Computed values

SnSi₅ (I4̄m2) was studied in PBE (remark: without LO-TO splitting), where its highest zone-center phonon frequency equals 467 cm-1. ordered AlAs₀.₂₅P₀.₇₅ (P4̄3m) (+1.5% biaxial (111) strain at constant perpendicular cell length) was studied in GFN1-xTB (tight binding) (remark: without LO-TO splitting), where its highest zone-center phonon frequency equals 364 cm-1. Within PBEsol, CsO (Immm) (remark: without LO-TO splitting) is found to have a highest zone-center phonon frequency of 837 cm-1. In the lab, it shows a highest zone-centre phonon of 742 cm⁻¹ (by Raman scattering). Within PBEsol+U, LiCrAsI (P3m1) (remark: without LO-TO splitting) is found to have a highest zone-center phonon frequency of 319 cm-1. TaGa (P4/mmm) was studied in PBEsol (remark: without LO-TO splitting), where its highest zone-center phonon frequency equals 228 cm-1. Within PBE, InTlSeTe (Ima2) (remark: without LO-TO splitting) is found to have a highest zone-center phonon frequency of 203 cm-1. Within SevenNet-0 (machine-learned potential), Ir₅NbTa₂Ti₂ (P4/mmm) (remark: without LO-TO splitting) is found to have a highest zone-center phonon frequency of 170 cm-1. wurtzite AlN (-0.8% [0001] uniaxial strain) was studied in PBEsol+D3 (remark: without LO-TO splitting), where its highest zone-center phonon frequency equals 736 cm-1. Measurements on AlN (F-43m) find a highest zone-centre phonon of 646 cm⁻¹ (film, infrared spectroscopic ellipsometry). Within PET-OMat-S (machine-learned potential), CuBiSeO (P4/nmm) (at 10 GPa) (remark: without LO-TO splitting) is found to have a highest zone-center phonon frequency of 458 cm-1. FeSi-type CoSi was studied in PET-OMat-S (machine-learned potential) (remark: without LO-TO splitting), where its highest zone-center phonon frequency equals 427 cm-1. As measured, CoSi (P213) has a highest zone-centre phonon of 423.4 cm⁻¹ (B20 cubic, single crystal, 40 K, inelastic neutron scattering). Within revPBE, anatase TiO₂ (I4₁/amd) (remark: without LO-TO splitting) is found to have a highest zone-center phonon frequency of 595 cm-1. Experiment gives it a highest zone-centre phonon of 639 cm⁻¹ (anatase, powder, Raman). GaNbC2 (P63mc) was studied in SevenNet-l3i5 (machine-learned potential) (remark: without LO-TO splitting), where its highest zone-center phonon frequency equals 809 cm-1. wurtzite InN (P63mc) (+1% biaxial strain in the (0001) plane) was studied in GFN1-xTB (tight binding) (remark: without LO-TO splitting), where its highest zone-center phonon frequency equals 426 cm-1. Experiment gives InN (F-43m) a highest zone-centre phonon of 457 cm⁻¹ (film, Raman scattering). CsCl-type LaAg (Pm-3m) was studied in PBEsol+U (remark: without LO-TO splitting), where its highest zone-center phonon frequency equals 104 cm-1. GaAlN2 (R3m) (+2% biaxial strain in the (11-20) plane) was studied in PET-MAD-S 1.6 (machine-learned potential) (remark: without LO-TO splitting), where its highest zone-center phonon frequency equals 689 cm-1. Within r²SCAN, delafossite InAgO₂ (remark: without LO-TO splitting) is found to have a highest zone-center phonon frequency of 610 cm-1. Experiment gives it a highest zone-centre phonon of 614 cm⁻¹ (3-layer polytype, powder, Raman).